First-principles data

r2SCAN meta-GGA gives Sc6PtBi2 [P31m] an electronic DOS in a window of about ±0.4 eV centered on the Fermi energy of 1.097 states/eV per atom.
MS-B86bl gives a neutral Zn-on-In antisite (site 2 of 2) in InZnBr3 [P1] (30-atom cell, from the pure elements) (remark: doubtful: it includes the strain energy of another functional's geometry) a formation enthalpy of 1.36 eV.
PET-OMat-S (machine-learned potential) predicts that ScPtCu [I4mm, #107] has a ΔHf of -0.74 eV per atom.
HISS predicts that MnP-type PdSi [Pnma] has an electronic DOS in a window of about ±0.4 eV centered on the Fermi energy of 0.211 states/eV per atom.
r2SCAN+D3(BJ) predicts that the (010) double perovskite MgLa2ZrO6 surface (11.5 Å film) has an E_surf of 1.49 J/m².
r2SCAN meta-GGA gives the neutral molybdenum vacancy (site 2 of 5) in W3Mo5N4 [Pmm2, #25] (24-atom cell) an electronic DOS in a window of about ±0.4 eV centered on the Fermi energy of 0.521 states/eV per atom.
MACE-MPA-0 (machine-learned potential) gives the (0001) Ni2AuSn2Sb2 surface [R-3m, #166] (8.8 Å film) an E_surf of 0.42 J/m².
MACE-MPA-0 (machine-learned potential) gives ZnV2O6 [Amm2, #38] (remark: without LO-TO splitting) a maximum zone-center phonon frequency (no LO-TO splitting) of 1020 1/cm. Experimentally, ZnV2O6 (C2/m) has a highest zone-centre phonon of 914 cm⁻¹ (powder, Raman).
r2SCAN+D3(BJ) gives the (100) surface of V3C [Pmmn] (4.1 Å film) a work function Φ of 4.47 eV.
HSE06 hybrid DFT gives the (100) surface of Hf4AlP [I422] (13.1 Å film) a calculated bandgap of 0.00 eV.
DFT (PBEsol) predicts that a tin-for-magnesium substitution in ringwoodite (Mg2SiO4) (1 in 16) has a ΔE_sub of 6.00 eV.
r2SCAN meta-GGA gives the (110) MgTaPt2 surface [P4/mmm, #123] (6.1 Å film) a work function Φ of 4.39 eV.
DFT (PBEsol) predicts that the (100) SrNi2Si2N surface [I4/mmm, #139] (5.7 Å film) has a work function Φ of 3.74 eV.
DFT (PBEsol) predicts that the neutral sulfur vacancy in AlSnS2 [R-3m, #166] (28-atom cell, from the pure elements) has a formation enthalpy of 1.35 eV.
r2SCAN meta-GGA predicts that Ti3CN2 [Cmcm, #63] has an electronic DOS in a window of about ±0.4 eV centered on the Fermi energy of 0.346 states/eV per atom.
LAK gives the (110) surface of CdO [Pm-3n] (8.8 Å film) (remark: doubtful: it includes the strain energy of another functional's geometry) an E_surf of 0.65 J/m². In experiments on CdO (Fm-3m), the mean surface energy is 0.5 J/m² (rough surface enthalpy from heat of dissolution of powder, heat of solution calorimetry).
DFT (PBEsol) predicts that Sr2O5I [C2] has an average volume per atom of 18.1 Å^3/atom.
SevenNet-l3i5 (machine-learned potential) predicts that Rb2TeO2F4 [I4/m, #87] has an elastic stiffness constant C44 of 6.27 GPa, a Voigt-Reuss-Hill Poisson ratio ν_VRH of 0.250, a longitudinal wave speed cL in a polycrystal of 2.230 km s⁻¹, a transverse acoustic velocity vT in polycrystalline form of 1.287 km s⁻¹ and a θD from the mean sound velocity of 154.7 K.
DFT (PBEsol) predicts that the (100) surface of In3AsS2 [Immm] (7.9 Å film) has an electronic DOS in a window of about ±0.2 eV centered on the Fermi energy of 0.165 states/eV per atom.
DFT (PBEsol) predicts that the (110) V8Al surface [I4/mmm, #139] (12.6 Å film) has a work function Φ of 4.86 eV.
HISS predicts that the (010) surface of Zr2Ti3Ge4 [P21/c] (10.3 Å film) has a work function Φ of 3.23 eV.
PET-OMat-S (machine-learned potential) predicts that the (110) half-Heusler ZrRuSb surface (15.5 Å film) has an E_surf of 1.21 J/m².
r2SCAN meta-GGA gives an antimony-for-germanium substitution in Ca5GaGe2 [I4/mcm, #140] (1 in 8) a ΔE_sub of -0.75 eV.
r2SCAN+D3(BJ) gives CuAlTe2 [I-42d] an average volume per atom of 26.9 Å^3/atom.